Simulation summary

optB88-vdW run on ZnHfO3 (R3c) finished: hole mass (harmonic mean over directions) = 2.396 m_e
r2SCAN run on Ti2Rh (C2/m) finished: volume = 15.5 Å³/atom
PBEsol run on V4MoWMnFe (Pm), 2/2 superlattice finished: density of states within about 0.4 eV of the Fermi level = 0.742 states/eV per atom, spin polarisation near the Fermi level = 3.57 %
LDA run on Sc2Ag2Cu2InGa (P-4m2), 1/1 superlattice finished: formation energy = -0.37 eV/atom
HSE06 run on CaCdP (C2/m) finished: median energy of the optical transitions = 4.071 eV
r2SCAN run on Sc4Ru2LiCu (P4/nmm), 2/2 superlattice finished: volume = 16.9 Å³/atom
rVV10 run on MgZrCo2Ni2 (Imm2), 1/1 superlattice finished: density of states within about 0.4 eV of the Fermi level = 1.024 states/eV per atom, spin polarisation near the Fermi level = -29.42 %, shear modulus (Hill average) = 71.89 GPa, Young's modulus (Hill average) = 186.3 GPa, highest zone-centre vibration of the computed cell = 337.7 cm⁻¹, largest spin moment on one atom = 0.834 μB
PBEsol run on MoW (P4/nmm), 4 + 4 superlattice (remark: doubtful: differences from other cells or methods may come from unequal k-meshes, smearings or other settings) finished: shear modulus (Hill average) = 135.4 GPa, Young's modulus (Hill average) = 353.4 GPa
PBEsol run on IrCo2Ni2 (P4/m), 1/1 superlattice finished: computed band gap = 0.00 eV
r2SCAN run on LaCN2Cl (P21/m) finished: volume = 16.0 Å³/atom [experiment: volume 15.92 Å³/atom (diffraction)]
PBEsol run on CuAgAlFeS4 (P2), 2/2 superlattice (remark: not the ground state) finished: formation energy = -0.49 eV/atom
PBEsol run on Cs2AuCuSe2 (C2/m) finished: electron effective mass = 0.34 m_e
MGGAC run on Ti8VMo (P4/m), 1/1 superlattice finished: computed band gap = 0.00 eV
PET-OMat-S (machine-learned potential) run on Y2Co3RuSi2Ge2 (Pm), 2/2 superlattice finished: formation energy = -0.72 eV/atom
r2SCAN run on Al6BiSbTe4 (P4/nmm), 2/2 superlattice finished: density of states within about 0.4 eV of the Fermi level = 0.324 states/eV per atom
LDA run on Ag4Au2InSn (P3m1), 2/2 superlattice finished: formation energy = 0.04 eV/atom